DFT (r2SCAN) run on intermetallic IrNiPb4 [P4/mmm, tetragonal] finished: DOS near EF (about ±0.2 eV) = 0.435 states/eV per atom
PET-OMat-S+D3(BJ) (machine-learned potential) run on cadmium monoxide (CdO) [R3m, rhombohedral], uniaxially strained by +2% along [0001] (remark: without LO-TO splitting) finished: highest-frequency Γ mode without LO–TO splitting = 449 1/cm; vs experiment: unstrained CdO (rocksalt, Fm-3m): highest zone-centre phonon = 262 cm⁻¹ (infrared measurements)